Computed values

Calculations on Ni3Hf2S2 (#166) with PBE yield an atomic volume of 14.8 Å³ per atom. In the lab, TiCu (P4/nmm) shows a volume of 14.22 Å³/atom (diffraction). With PBEsol, we obtain for gamma-TiCu (#129) an atomic volume of 13.8 Å³ per atom. As measured, unstrained AgInO2 (R-3m) has a volume of 14.63 Å³/atom (diffraction). With PET-MAD-S 1.6+D3(BJ) (machine-learned potential), we obtain for delafossite AgInO2 (R-3m) (-1% biaxial strain in the (0001) plane) an atomic volume of 14.4 Å³ per atom. With PBEsol, we obtain for CaZnO2 (#141) an atomic volume of 11.7 Å³ per atom. In the lab, ZnTe (F-43m) shows a volume of 28.22 Å³/atom (diffraction). With LDA, we obtain for ZnTe an atomic volume of 27.1 Å³ per atom. As measured, AlAs (F-43m) has a volume of 22.67 Å³/atom (diffraction). With r2SCAN, we obtain for zinc-blende AlAs (F-43m) an atomic volume of 22.9 Å³ per atom. With PBE, we obtain for In2BPAs2 (#119) an atomic volume of 22.9 Å³ per atom. Experiment gives TiGa3 (I4/mmm) a volume of 15.67 Å³/atom (diffraction). Calculations on TiGa3 (#123) with r2SCAN yield an atomic volume of 16.7 Å³ per atom. Calculations on RuTi2C2N (#164) with PBEsol yield an atomic volume of 9.6 Å³ per atom. In experiments on CuBr (F-43m) at ambient pressure, the volume is 23.03 Å³/atom (diffraction). With PBE, we obtain for zinc-blende CuBr (at 1.5 GPa) an atomic volume of 22.7 Å³ per atom. Experimentally, unstrained YSe (Fm-3m) has a volume of 23.76 Å³/atom (diffraction). With PET-MAD-S 1.6 (machine-learned potential), we obtain for rock-salt YSe (#225) (+2% biaxial strain in the (001) plane) an atomic volume of 24.7 Å³ per atom. Calculations on TiAgGa2 (#123) with PET-OMAD-S (machine-learned potential) yield an atomic volume of 15.6 Å³ per atom. With PBEsol, we obtain for ordered Cs0.75K0.25Br (#221) an atomic volume of 44.5 Å³ per atom. Calculations on HgZn2S3 (#119) with PBEsol yield an atomic volume of 21.1 Å³ per atom. Calculations on BaPd2P2 (I4/mmm) with PET-OMAD-S (machine-learned potential) yield an atomic volume of 18.4 Å³ per atom. Calculations on AgRhO2 (#166) with SCAN yield an atomic volume of 11.8 Å³ per atom.